We ran GFN1-xTB (tight binding) on ordered W0.5Mo0.5Se2 (Pmmn) (-4.5% strain along [001], no Poisson relaxation) and found that its calculated band gap is 1.18 eV. As measured, W0.5Mo0.5Se2 (monolayer, P63/mmc) has an optical gap of 1.57 eV (monolayer, 300 K, photoluminescence). When ordered CuIn0.5Ga0.5O2 (P-3m1) is calculated with PBE, the ΔHf is -1.16 eV/atom. We ran PBE on IrLi2O6W (R-3) and found that its density of states N(E) averaged over approximately EF ± 0.2 eV is 0.469 states/eV per atom, its spin polarisation near the Fermi level is -68.88 % and its maximum site-projected spin moment is 0.575 μ_B. When Ga2Te5 (I4/m) is calculated with PBEsol (remark: doubtful), the orientationally averaged electronic relative permittivity εr,∞ is 17.76 and the orientationally averaged refractive index in the long-wavelength limit is 4.214. We ran r²SCAN on HfZrTi2O8 (C222) (-1% biaxial strain in the (100) plane) and found that its strain-induced change in total energy is 1.772 meV atom⁻¹ and its direction-averaged in-plane stress σip (positive for tension) is -2.117 GPa. When ordered K0.5Li0.5MnO2 (Pmm2) is calculated with PBEsol, the ΔHf is -1.71 eV/atom. When GeO4Zr (Cmmm) is calculated with SevenNet-0 (machine-learned potential) (remark: without LO-TO splitting), the maximum zone-center phonon frequency (no LO-TO splitting) is 750 cm⁻¹. Measurements on GeO4Zr (I41/a) find a highest zone-centre phonon of 802 cm⁻¹ (powder, Raman spectroscopy). We ran optB88-vdW on AuIn3Pd4 (P-6m2) (remark: doubtful) and found that its density of states N(E) averaged over approximately EF ± 0.2 eV is 0.607 states/eV per atom. We ran PBE on HfZr3O8 (P-4m2) (+1.6% biaxial strain in the (001) plane) and found that its cell volume per atom is 11.7 A^3/atom. We ran vdW-DF-cx on CrPC (R-3m) (at 3 GPa) and found that its density of states N(E) averaged over approximately EF ± 0.2 eV is 0.681 states/eV per atom. When ordered Cd0.8Hg0.2Se0.4Te0.6 (Imm2) (biaxially strained by +0.5% in the (100) plane) is calculated with Stillinger-Weber (force field), the cell volume per atom is 31.5 A^3/atom. We ran LDA on a free-standing 2D crystal of ordered MoTe1.5S0.5 (remark: without LO-TO splitting) and found that its maximum zone-center phonon frequency (no LO-TO splitting) is 385 cm⁻¹. We ran LDA on Ge2Pd3Pt2Sn3 (P3m1) (at 6 GPa) and found that its cell volume per atom is 18.5 A^3/atom. When AgCl2Na (R-3m) is calculated with PBE (remark: doubtful), the harmonic mean of the directional hole effective masses is 1.843 m_e. When O4TaW (Cmmm) is calculated with WC, the density of states N(E) averaged over approximately EF ± 0.2 eV is 0.446 states/eV per atom. We ran SevenNet-0 (machine-learned potential) on Hf2N2O (I4/mmm) and found that its K0 is 133 GPa. We ran LDA on InGaAlAs3 (Pmm2) and found that its cell volume per atom is 23.9 A^3/atom. When Ta2NiS5 (Cmcm) (+0.5% biaxial strain in the (010) plane) is calculated with LDA, the cell volume per atom is 18.1 A^3/atom. We ran MACE-MPA-0+D3(BJ) (machine-learned potential) on GeHfO4 (Cmmm) (+1.8% [001]/[100] shear strain) and found that its strain-induced change in total energy is 1.793 meV atom⁻¹ and its shear stress component is 2.896 GPa. We ran PBE on ordered In0.75Ga0.25N (Pc) (remark: doubtful: the gap is so narrow that the bands may be crossed or inverted) and found that its calculated band gap is 0.07 eV. When tetragonal BaO3Ti (P4mm) (+1% strain along [100], no Poisson relaxation) is calculated with optB86b-vdW, the calculated band gap is 1.81 eV. In the lab, BaO3Ti (P4mm) shows a band gap of 3.3 eV (n-type). We ran PBE+D3(BJ) on S3SnTeTi (P3m1) (biaxially strained by +0.5% in the (0001) plane) and found that its calculated band gap is 0.00 eV. We ran AM05 on Cu2Li3O6Sb (C2/m) and found that its cell volume per atom is 9.9 A^3/atom. We ran PBE on Ir3O8V (Cmmm) (at the lattice parameters of Nb3VO8) and found that its total magnetic moment per atom is 0.03 μB per atom. When AgB2CoGd (I-4m2) (at 4 GPa) is calculated with PBEsol, the total magnetic moment per atom is 1.53 μB per atom. We ran r²SCAN on CrSi (P213) (+1% biaxial strain in the (001) plane) and found that its cell volume per atom is 12.0 A^3/atom. When unstrained CrSi (P213) is measured, the volume is 12.33 Å³/atom (diffraction). We ran LDA on Rb2Te (P63/mmc) (remark: without LO-TO splitting) and found that its maximum zone-center phonon frequency (no LO-TO splitting) is 116 cm⁻¹. When cubic perovskite AgO3Ta (at the lattice parameters of KTaO3) is calculated with r²SCAN, the effective mass of electrons is 0.36 m_e. When TaNbO5 (Pm) is calculated with vdW-DF-C09, the cell volume per atom is 13.9 A^3/atom. We ran SevenNet-l3i5 (machine-learned potential) on AlGa4TaTi4 (C2/m) (+2% strain along [001], no Poisson relaxation) and found that its strain-induced change in total energy is 2.833 meV atom⁻¹ and its σ_uniaxial (tensile > 0) is 2.714 GPa. When GeSi4Ta2W (Pmm2) is calculated with MACE-MPA-0 (machine-learned potential), the cell volume per atom is 15.4 A^3/atom. We ran PBE on Al5NiPt4 (P3m1) (at the lattice parameters of Pt4NiSi5) and found that its density of states N(E) averaged over approximately EF ± 0.2 eV is 0.417 states/eV per atom.